DFT results

cubic antiperovskite K3AuO, -1.5% (001) biaxial strain by PBEsol+D3 (remark: doubtful) → hole conductivity effective mass (directional harmonic mean) 1.742 m_0
C15 ZrZn2 in Fd-3m, -2% uniaxial strain along [001] by r2SCAN (remark: doubtful) → ρ(300 K) 93 uOhm cm
BeZnSeTe in R3m by PBEsol → unit-cell edge length a 3.975 angstrom, cell parameter along the c axis 19.41 angstrom, density ρ 5.268 g/cc, average nearest-neighbour interatomic distance 2.323 angstrom, minimum distance from Se to its nearest neighbors 2.209 angstrom, longest Se–neighbour distance in the first coordination sphere 2.442 angstrom
cristobalite-type BAsO4 by PBEsol → unit-cell edge length a 4.513 angstrom, cell parameter along the c axis 6.806 angstrom, density ρ 3.588 g/cc, average nearest-neighbour interatomic distance 1.513 angstrom, minimum distance from As to its nearest neighbors 1.714 angstrom, longest As–neighbour distance in the first coordination sphere 1.714 angstrom [experiment: a = 4.467, c = 6.79 Å (tetragonal), density 3.64 g/cm³]
Ca2Sb in I4/mmm, no. 139 by PET-OMAD-S (machine-learned potential) → bulk modulus B0 36 GPa
GaB2N2P in I-4m2, no. 119 by AM05 → hole conductivity effective mass (directional harmonic mean) 0.329 m_0
B2AsSb in P-4m2, +1.2% biaxial strain in the (001) plane by PBEsol (remark: without LO-TO splitting) → highest optical phonon frequency at Γ 658 1/cm
antifluorite Rb2Se in Fm-3m, no. 225, +2.4% (001) biaxial strain, out-of-plane dimension fixed by GLLB-SC (remark: doubtful) → hole conductivity effective mass (directional harmonic mean) 3.521 m_0
cubic perovskite CsSrCl3 by PBEsol+D3 → hole conductivity effective mass (directional harmonic mean) 1.966 m_0
tetragonal SiS2 in I-42d, no. 122, -4.5% (001) biaxial strain, out-of-plane dimension fixed by PBE → E(ε) − E(0) 16.41 meV/atom, average of the two in-plane principal stresses (tension taken as positive) -2.626 GPa
VFeSb in F-43m, no. 216 by WC → volume 16 Å^3/atom
rocksalt YSe by PBEsol → unit-cell edge length a 5.691 angstrom, density ρ 6.050 g/cc, average nearest-neighbour interatomic distance 2.845 angstrom [experiment: a = 5.711 Å]